{"compound": "TaNiCo2", "space_group": "P4/mmm", "method": "PET-OMat-S (machine-learned potential)", "elastic constant C44 [GPa]": 151.7, "Poisson's ratio (Hill average)": 0.278, "longitudinal speed of sound in a polycrystal [km/s]": 5.534, "transverse speed of sound in a polycrystal [km/s]": 3.070, "elastic Debye temperature [K]": 443.3}
{"compound": "Pb2FeH6", "space_group": "#225", "method": "LDA", "elastic constant C44 [GPa]": 4.53, "median energy of the optical transitions [eV]": 4.223, "Poisson's ratio (Hill average)": 0.412, "longitudinal speed of sound in a polycrystal [km/s]": 3.019, "transverse speed of sound in a polycrystal [km/s]": 1.167, "elastic Debye temperature [K]": 180.8}
{"compound": "TiMnIrNi", "space_group": "#131", "method": "PET-OMat-S (machine-learned potential)", "elastic constant C44 [GPa]": 106.0, "Poisson's ratio (Hill average)": 0.298, "longitudinal speed of sound in a polycrystal [km/s]": 4.975, "transverse speed of sound in a polycrystal [km/s]": 2.670, "elastic Debye temperature [K]": 374.0}
{"compound": "Co4Ni3Ag", "space_group": "#115", "method": "EAM (force field)", "elastic constant C44 [GPa]": 78.60, "Poisson's ratio (Hill average)": 0.340, "longitudinal speed of sound in a polycrystal [km/s]": 4.904, "transverse speed of sound in a polycrystal [km/s]": 2.415, "elastic Debye temperature [K]": 352.8}
{"compound": "Mn5SeTe4", "space_group": "#119", "system": "using the Cd5SeTe4 cell parameters", "method": "PBEsol", "elastic constant C44 [GPa]": 17.18, "largest spin moment on one atom [μB]": 4.562, "Poisson's ratio (Hill average)": 0.291, "longitudinal speed of sound in a polycrystal [km/s]": 3.216, "transverse speed of sound in a polycrystal [km/s]": 1.745, "elastic Debye temperature [K]": 180.9}
{"compound": "CaHgAl4Ge2", "space_group": "#166", "method": "PET-OMat-S (machine-learned potential)", "elastic constant C44 [GPa]": 24.20, "Poisson's ratio (Hill average)": 0.313, "longitudinal speed of sound in a polycrystal [km/s]": 4.191, "transverse speed of sound in a polycrystal [km/s]": 2.186, "elastic Debye temperature [K]": 261.4}
{"compound": "Cs2PtTeO6", "space_group": "#164", "method": "r2SCAN", "elastic constant C44 [GPa]": 2.47, "Poisson's ratio (Hill average)": 0.330}
{"compound": "Ag2CoAl3", "space_group": "#156", "method": "MACE-MPA-0 (machine-learned potential)", "elastic constant C44 [GPa]": 27.94, "Poisson's ratio (Hill average)": 0.343, "longitudinal speed of sound in a polycrystal [km/s]": 4.676, "transverse speed of sound in a polycrystal [km/s]": 2.283, "elastic Debye temperature [K]": 306.4}
{"compound": "chalcopyrite CdGeAs2", "method": "r2SCAN", "elastic constant C44 [GPa]": 41.81, "Poisson's ratio (Hill average)": 0.284, "longitudinal speed of sound in a polycrystal [km/s]": 4.318, "transverse speed of sound in a polycrystal [km/s]": 2.370, "elastic Debye temperature [K]": 267.9, "experimental value": "C44 = 42.1 GPa (chalcopyrite, single crystal, 290 K, ultrasonic wave velocity), Poisson's ratio = 0.315, longitudinal speed of sound = 3.78 km/s, Debye temperature = 257 K (chalcopyrite, 4.2 K, from elastic constants)"}
{"compound": "Ta2TiGe3C6", "space_group": "#156", "method": "MACE-MPA-0 (machine-learned potential)", "elastic constant C44 [GPa]": 47.34, "Poisson's ratio (Hill average)": 0.328, "longitudinal speed of sound in a polycrystal [km/s]": 5.960, "transverse speed of sound in a polycrystal [km/s]": 3.014, "elastic Debye temperature [K]": 428.6}
{"compound": "AgIn3As2S2", "space_group": "P-4m2", "method": "LDA", "elastic constant C44 [GPa]": 25.95, "Poisson's ratio (Hill average)": 0.355, "longitudinal speed of sound in a polycrystal [km/s]": 4.109, "transverse speed of sound in a polycrystal [km/s]": 1.950, "elastic Debye temperature [K]": 222.6}
{"compound": "In7AsSb6", "space_group": "I-4m2", "method": "PET-OMAD-S (machine-learned potential)", "elastic constant C44 [GPa]": 27.98, "Poisson's ratio (Hill average)": 0.299, "Vickers hardness (empirical estimate) [GPa]": 3.114, "longitudinal speed of sound in a polycrystal [km/s]": 3.565, "transverse speed of sound in a polycrystal [km/s]": 1.907, "elastic Debye temperature [K]": 196.4}
{"compound": "V2C", "space_group": "P-3m1", "method": "PET-MAD-S 1.6 (machine-learned potential)", "elastic constant C44 [GPa]": 63.64, "Poisson's ratio (Hill average)": 0.269, "longitudinal speed of sound in a polycrystal [km/s]": 7.928, "transverse speed of sound in a polycrystal [km/s]": 4.459, "elastic Debye temperature [K]": 669.3, "experimental value": "V2C (phase not stated): Debye temperature = 490 K (calorimetric, low-temperature specific heat)"}
{"compound": "In4NP2Sb", "space_group": "#156", "method": "PET-OMat-S (machine-learned potential)", "elastic constant C44 [GPa]": 19.46, "Poisson's ratio (Hill average)": 0.327, "Vickers hardness (empirical estimate) [GPa]": 3.186, "longitudinal speed of sound in a polycrystal [km/s]": 3.941, "transverse speed of sound in a polycrystal [km/s]": 1.999, "elastic Debye temperature [K]": 225.7}
{"compound": "wurtzite HgS", "space_group": "P63mc", "method": "Stillinger-Weber (force field)", "elastic constant C44 [GPa]": 21.88, "Poisson's ratio (Hill average)": 0.342, "longitudinal speed of sound in a polycrystal [km/s]": 3.623, "transverse speed of sound in a polycrystal [km/s]": 1.775, "elastic Debye temperature [K]": 202.7, "experimental value": "HgS (cinnabar, P3121): longitudinal speed of sound = 2.4 km/s, transverse speed of sound = 1.27 km/s; HgS (phase not stated): Debye temperature = 152 K (calorimetric, extrapolated to 0 K)"}
{"compound": "Na3ScCl6", "space_group": "#148", "method": "PET-OMAD-S+D3(BJ) (machine-learned potential)", "elastic constant C44 [GPa]": 14.54, "Poisson's ratio (Hill average)": 0.315, "longitudinal speed of sound in a polycrystal [km/s]": 4.258, "transverse speed of sound in a polycrystal [km/s]": 2.214, "elastic Debye temperature [K]": 257.6}
{"compound": "Al5PAs2Sb2", "space_group": "#119", "system": "using the Ga5PAs2Sb2 cell parameters", "method": "PET-OMAD-S+D3(BJ) (machine-learned potential)", "elastic constant C44 [GPa]": 43.43, "Poisson's ratio (Hill average)": 0.312, "longitudinal speed of sound in a polycrystal [km/s]": 5.370, "transverse speed of sound in a polycrystal [km/s]": 2.808, "elastic Debye temperature [K]": 326.4}
{"compound": "CdAlSbTe", "space_group": "#160", "method": "SevenNet-l3i5 (machine-learned potential)", "elastic constant C44 [GPa]": 10.88, "Poisson's ratio (Hill average)": 0.338, "longitudinal speed of sound in a polycrystal [km/s]": 3.340, "transverse speed of sound in a polycrystal [km/s]": 1.654, "elastic Debye temperature [K]": 172.4}
{"compound": "RbCoS2", "space_group": "R-3m", "method": "PET-OMat-S (machine-learned potential)", "elastic constant C44 [GPa]": 29.24, "Poisson's ratio (Hill average)": 0.273, "longitudinal speed of sound in a polycrystal [km/s]": 4.926, "transverse speed of sound in a polycrystal [km/s]": 2.754, "elastic Debye temperature [K]": 337.9}
{"compound": "Pt8Ni", "space_group": "#139", "method": "PET-OMat-S (machine-learned potential)", "elastic constant C44 [GPa]": 75.88, "Poisson's ratio (Hill average)": 0.391, "longitudinal speed of sound in a polycrystal [km/s]": 3.891, "transverse speed of sound in a polycrystal [km/s]": 1.647, "elastic Debye temperature [K]": 224.1}
{"compound": "Mg2AsBiO6", "space_group": "R3", "system": "on the lattice of Mg2ScBiO6", "method": "MACE-MPA-0 (machine-learned potential)", "elastic constant C44 [GPa]": 51.81, "Poisson's ratio (Hill average)": 0.299, "longitudinal speed of sound in a polycrystal [km/s]": 5.753, "transverse speed of sound in a polycrystal [km/s]": 3.082, "elastic Debye temperature [K]": 447.1}
{"compound": "MgCdS2", "space_group": "#164", "method": "MACE-MPA-0 (machine-learned potential)", "elastic constant C44 [GPa]": 12.69, "Poisson's ratio (Hill average)": 0.365, "longitudinal speed of sound in a polycrystal [km/s]": 4.951, "transverse speed of sound in a polycrystal [km/s]": 2.281, "elastic Debye temperature [K]": 284.2}
{"compound": "CdCr2GeO6", "space_group": "#146", "method": "PBEsol", "elastic constant C44 [GPa]": 88.19, "largest spin moment on one atom [μB]": 2.567, "Poisson's ratio (Hill average)": 0.316, "longitudinal speed of sound in a polycrystal [km/s]": 7.161, "transverse speed of sound in a polycrystal [km/s]": 3.718, "elastic Debye temperature [K]": 569.3}
{"compound": "TiSnZrS3Se3", "space_group": "#146", "method": "SevenNet-l3i5+D3(BJ) (machine-learned potential)", "elastic constant C44 [GPa]": 12.46, "Poisson's ratio (Hill average)": 0.270}
{"compound": "Sr4Zr3O10", "space_group": "#139", "method": "rigid-ion Morse (force field)", "elastic constant C44 [GPa]": 53.28, "Poisson's ratio (Hill average)": 0.272, "longitudinal speed of sound in a polycrystal [km/s]": 7.060, "transverse speed of sound in a polycrystal [km/s]": 3.954, "elastic Debye temperature [K]": 531.5}
{"compound": "MnMo3Ga4", "space_group": "#123", "method": "PET-OMat-S (machine-learned potential)", "remark": "not the ground state", "elastic constant C44 [GPa]": 46.47, "Poisson's ratio (Hill average)": 0.362}
{"compound": "Ti3Co2Ga3", "space_group": "P-62m", "method": "PET-OMat-S (machine-learned potential)", "elastic constant C44 [GPa]": 91.93, "Poisson's ratio (Hill average)": 0.265, "longitudinal speed of sound in a polycrystal [km/s]": 5.795, "transverse speed of sound in a polycrystal [km/s]": 3.275, "elastic Debye temperature [K]": 444.8}
{"compound": "MnFe3Ga4", "space_group": "#123", "method": "PET-OMat-S (machine-learned potential)", "elastic constant C44 [GPa]": 86.32, "Poisson's ratio (Hill average)": 0.353, "longitudinal speed of sound in a polycrystal [km/s]": 4.940, "transverse speed of sound in a polycrystal [km/s]": 2.356, "elastic Debye temperature [K]": 340.5}
{"compound": "MgPb5Se2Te4", "space_group": "P3m1", "method": "GAM", "elastic constant C44 [GPa]": 9.25}
{"compound": "SrCo6As2", "space_group": "#123", "method": "PET-OMat-S (machine-learned potential)", "elastic constant C44 [GPa]": 47.74, "Poisson's ratio (Hill average)": 0.343, "longitudinal speed of sound in a polycrystal [km/s]": 4.241, "transverse speed of sound in a polycrystal [km/s]": 2.072, "elastic Debye temperature [K]": 281.1}
{"compound": "CsCl-type CaHg", "space_group": "#221", "method": "HSE06", "elastic constant C44 [GPa]": 30.97, "Poisson's ratio (Hill average)": 0.223, "longitudinal speed of sound in a polycrystal [km/s]": 3.136, "transverse speed of sound in a polycrystal [km/s]": 1.873, "elastic Debye temperature [K]": 205.3}
{"compound": "Mn3FePt2", "space_group": "P4/mmm", "method": "MACE-MPA-0 (machine-learned potential)", "elastic constant C44 [GPa]": 122.5, "Poisson's ratio (Hill average)": 0.321, "longitudinal speed of sound in a polycrystal [km/s]": 4.646, "transverse speed of sound in a polycrystal [km/s]": 2.386, "elastic Debye temperature [K]": 331.1}